DFT results

CaMgSi2O6 diopside / PBEsol, at 300 K with vibrations, on the crystal relaxed again in that / volume: 11.2 Å3/atom [experimental value: volume 10.96 Å³/atom (297 K, diffraction)]
Rb2Cu2TiS4 (P42/mcm) / LDA / volume: 21.1 Å3/atom [experimental value: volume 22.95 Å³/atom (153 K, diffraction)]
CdSb (#61) / HSE06, corrected for spin-orbit coupling / formation energy per atom: -0.10 eV atom⁻¹ [experimental value: formation enthalpy -14 kJ/mol (298 K, thermochemical tables)]
fluorapatite (Ca5(PO4)3F) / vdW-DF2 / volume: 13.1 Å3/atom [experimental value: volume 12.50 Å³/atom (diffraction)]
YAu2 (#139) / GGA-PBE / formation energy per atom: -0.88 eV atom⁻¹ [experimental value: formation enthalpy -253.8 kJ/mol (high-temperature direct synthesis calorimetry)]
Ru2Si3 (Pbcn) / r²SCAN+D4 / lattice constant a: 11.050 Å / unit-cell parameter b: 8.926 Å / c-axis length: 5.521 Å [experimental value: a = 10.991, b = 8.905, c = 5.495 Å (diffraction, on the paper's own axes)]
hauerite (MnS2) / LDA / polycrystalline shear modulus G: 108 GPa / E_iso: 268 GPa / ν (polycrystalline): 0.247 / elastic stiffness constant C11: 403 GPa / elastic stiffness constant C12: 62.9 GPa / elastic stiffness constant C13: 62.9 GPa
K2Cd(CN)4 (#227) / HSEsol / calculated band gap: 7.67 eV
orthorhombic perovskite NdScO3, on the r2SCAN structure / PBE0 (remark: 4f levels left out) / calculated band gap: 6.91 eV [experimental value: NdScO3 (Pnma): band gap 5.52 eV (film, ellipsometry)]
SrIn2O4 (Pnma), on the r2SCAN structure / G₀W₀@HSE06 / calculated lowest direct bandgap: 4.32 eV [experimental value: optical gap 3.8 eV (from a Tauc plot, at an unstated temperature, by diffuse reflectance, on a powder)]
Zn2PN3 (#36) / revPBE+D3 / lattice constant a: 9.306 Å / unit-cell parameter b: 5.441 Å / c-axis length: 4.934 Å [experimental value: a = 9.418, b = 5.44, c = 4.948 Å (powder X-ray diffraction, on the paper's own axes)]
Heusler Ru2MnSi (#225) / r²SCAN / cohesion energy: 5.69 eV atom⁻¹
1T-PtS2 (#164) / r²SCANh / lattice constant a: 3.532 Å / c-axis length: 5.730 Å [experimental value: a = 3.537 Å (CdI2 type)]
sillenite-type Bi12TiO20 / BEEF-vdW / volume: 17.1 Å3/atom [experimental value: volume 16.09 Å³/atom (293 K, diffraction)]
gamma-TiAl (#123) / r²SCAN+D3 / magnetic moment per atom: 0.00 Bohr magnetons per atom
cubic HgF2 / r²SCAN+rVV10 / cohesion energy: 2.49 eV atom⁻¹ [experimental value: cohesive energy 2.25 eV per atom (heats of formation)]